compound; space group; case; theory; remark; computed minimum direct energy gap [eV]; measured
CsSnBrI2 perovskite; P4/mmm; -0.75% biaxial strain in the (001) plane; PBE+D3; -; 0.293; CsSnBrI2 (alloy, Pm-3m): band gap = 1.37 eV (film, optical absorption onset)
Zr2GeSiO8; I-4; -3.6% uniaxial strain along [001]; PBE; -; 4.119; -
tetragonal ordered In0.25Ga0.75P; P-4m2; -; AM05; -; 1.369; -
rhombohedral ordered Ge0.25Si0.75; R3m; +1.5% biaxial strain in the (0001) plane; GFN1-xTB (tight binding); -; 0.847; -
Rb2SeCl3I3; R3m; -; LDA; -; 1.405; -
trigonal ordered AlSe0.75S0.25; P3m1; +3% biaxial strain in the (0001) plane, other dimensions held; PBE+D3(BJ); -; 1.626; -
hexagonal Na3Sb; -; -1.2% biaxial strain in the (11-20) plane; PBEsol; -; 0.472; Na3Sb (hexagonal, Na3As type, P63/mmc): band gap = 1.1 eV (n-type)
InGaAlSb3; Imm2; -; HSE06@PBE; -; 0.839; -
orthorhombic Be3ZnO4; Amm2; +2.25% uniaxial strain along [010], other dimensions held; PBEsol; -; 3.345; -
LiBiBr4; -; two-dimensional crystal, -0.5% biaxial strain in its plane; GLLB-SC; -; 4.612; -
rhombohedral Al4C3; -; -3% biaxial strain in the (0001) plane; PBE; -; 1.975; -
tetragonal MgLa2O4; I4/mmm; +1.6% biaxial strain in the (001) plane; GW (G0W0 from PBE); -; 4.317; -
24R-SiC; -; at 16 GPa; GFN1-xTB (tight binding); -; 2.824; SiC (3C, F-43m) at ambient pressure: smallest direct gap = 6.0 eV (298 K)
tetragonal Rb2NaBiF6; P4/mmm; on the lattice of Cs2NaBiF6; HSE06@PBE; -; 4.516; -
zinc blende InP; -; -; GW (G0W0 from LDA); -; 1.240; band gap = 1.3 eV (p-type)
LuF3; P-3m1; +1.5% shear strain between [1-100] and [11-20]; PBE0@PBE; -; 11.03; -
Sr2NCl; R-3m; -; optB88-vdW; -; 1.942; -
cubic TiO2; Pa-3; on the lattice of SnO2; RPBE; -; 1.421; unstrained TiO2 (anatase, I41/amd): smallest direct gap = 3.98 eV (experiment quoted from earlier work)
cubic BaTiO3; Pm-3m; +2.25% shear strain between [001] and [110]; PW91; -; 1.819; unstrained BaTiO3 (Pm-3m): band gap = 3.41 eV (thermal gap from high-temperature equilibrium conductivity (above 600 C), conductivity minimum vs PO2)
GeSb2S4; -; sheet, +1% biaxial strain in its plane; r2SCAN; -; 0.453; -
trigonal ordered GaSe0.875S0.125; P3m1; -1.2% biaxial strain in the (0001) plane; HSE06@PBE; -; 1.848; -
trigonal Al3PAs2; P3m1; +1% biaxial strain in the (0001) plane, other dimensions held; PW91; -; 2.037; -
tetragonal Sr2TiSnO6; I4/m; -1.2% biaxial strain in the (001) plane; r2SCAN; -; 3.401; -
MgAgAs-type ScAuSn; -; +1.5% uniaxial strain along [001]; RPBE; doubtful: the gap is so narrow that the bands may be crossed or inverted; 1.163; -